First-principles data

We ran DFT-HSE06 on Mg3Na2F8 (space group C2/m) and found that its computed Eg^dir is 9.18 eV. We ran DFT-HSE06 on Al2CoF9 (space group P-3m1) and found that its computed Eg^dir is 4.06 eV, its mass density is 3.18 g/cc and its formation energy with respect to competing phases is 21 meV/atom. When double perovskite CrSr2SbO6 (space group C2/m) is calculated with r2SCAN+U, the computed Eg^dir is 2.09 eV. We ran DFT-HSE06 on MnCd2Te3 (space group P3m1) and found that its computed Eg^dir is 2.00 eV and its computed Eg (with SOC) is 1.81 eV. When KRbSiO3 (space group Ama2) is calculated with DFT-HSE06, the computed Eg^dir is 5.47 eV. When zirconium germanate (ZrGeO4) (space group I41/a) is calculated with DFT-HSE06, the computed Eg^dir is 5.90 eV. When CrLiGeO4 (space group Imma) is calculated with DFT-HSE06, the computed Eg^dir is 4.98 eV, the mass density is 4.71 g/cc and the formation energy with respect to competing phases is -38 meV/atom. In the lab, CrLiGeO4 (spinel, Fd-3m) shows a density of 4.72 g/cm³ (X-ray density). When YSb3Te6 (space group R3m) is calculated with DFT-HSE06, the computed Eg^dir is 0.84 eV and the computed Eg (with SOC) is 0.40 eV. When sodium orthogermanate (Na4GeO4) (space group P-1) is calculated with DFT-HSE06, the computed Eg^dir is 4.75 eV and the computed Eg (with SOC) is 4.66 eV. When SnGa4Sb2Se (space group I-42m) is calculated with DFT-HSE06, the computed Eg^dir is 0.45 eV and the computed Eg (with SOC) is 0.31 eV. When Bi2SrO6 (space group P-31m) is calculated with DFT-HSE06, the computed Eg^dir is 2.95 eV. When C6H14N4 (space group P21/c) is calculated with DFT-HSE06, the computed Eg^dir is 5.50 eV. When Co4GeO8 (space group F-43m) (no spin) is calculated with DFT-r2SCAN, the computed Eg^dir is 1.28 eV. We ran DFT-HSE06 on yttrium oxyhydroxide (YO(OH)) (space group P21/m) and found that its computed Eg^dir is 5.87 eV. We ran DFT-HSE06 on SbTeBr (space group Pnma) and found that its computed Eg^dir is 1.56 eV. When Cs2TeS4 (space group C2/m) is calculated with DFT-HSE06, the computed Eg^dir is 2.43 eV and the computed Eg (with SOC) is 2.16 eV. When Zn2SiTe4 (space group I-42m) is calculated with DFT-HSE06, the computed Eg^dir is 2.30 eV. We ran DFT-HSE06 on AuSrO2 (space group C2/m) and found that its computed Eg^dir is 3.14 eV and its mass density is 8.29 g/cc. When Cu3AsO4 (space group I-42m) is calculated with DFT-HSE06, the computed Eg^dir is 0.53 eV. When InGeSe3 (space group R-3) is calculated with DFT-HSE06, the computed Eg^dir is 1.82 eV and the computed Eg (with SOC) is 1.40 eV. We ran DFT-HSE06 on Co2K4Cs2O5 (space group P42/mnm) and found that its computed Eg^dir is 3.21 eV. We ran DFT-HSE06 on Mg2Cs3H7 (space group P21/m) and found that its computed Eg^dir is 4.27 eV. We ran DFT-HSE06 on Ag2SiS3 (space group P21/c) and found that its computed Eg^dir is 2.72 eV and its computed Eg (with SOC) is 2.51 eV. We ran r2SCANh on Sn3Sr4O10 (space group Cmce) and found that its computed Eg^dir is 4.44 eV, its mass density is 5.722 g/cc and its formation energy with respect to competing phases is 143 meV/atom. When orthorhombic CuSrO2 is calculated with r2SCAN+U, the computed Eg^dir is 1.83 eV. When CuSrO2 (Cmcm) is measured, the band gap is 1.42 eV (single crystal, 300 K, polarized absorption). We ran DFT-HSE06 on β-B2O3 (space group Cmc21) and found that its computed Eg^dir is 10.89 eV. When LaCd3C2N4F5 (space group Cm) is calculated with DFT-HSE06, the computed Eg^dir is 3.56 eV, the mass density is 5.43 g/cc and the formation energy with respect to competing phases is 168 meV/atom. We ran DFT-HSE06 on Ag2I3Cl (space group P-1) and found that its computed Eg^dir is 1.94 eV. When arsenolite (As4O6) (space group Fd-3m) is calculated with DFT-HSE06, the computed Eg^dir is 5.46 eV. Experimentally, As4O6 (Fd-3m) has a band gap of 4.0 eV (senarmontite type). When AgAlSeS (space group Cc) is calculated with DFT-HSE06, the computed Eg^dir is 2.69 eV and the computed Eg (with SOC) is 2.67 eV. We ran DFT-HSE06 on Li2InHP2O8 (space group P21) and found that its computed Eg^dir is 6.17 eV. When C16H10N2 (space group P21/c) is calculated with DFT-HSE06, the computed Eg^dir is 2.80 eV.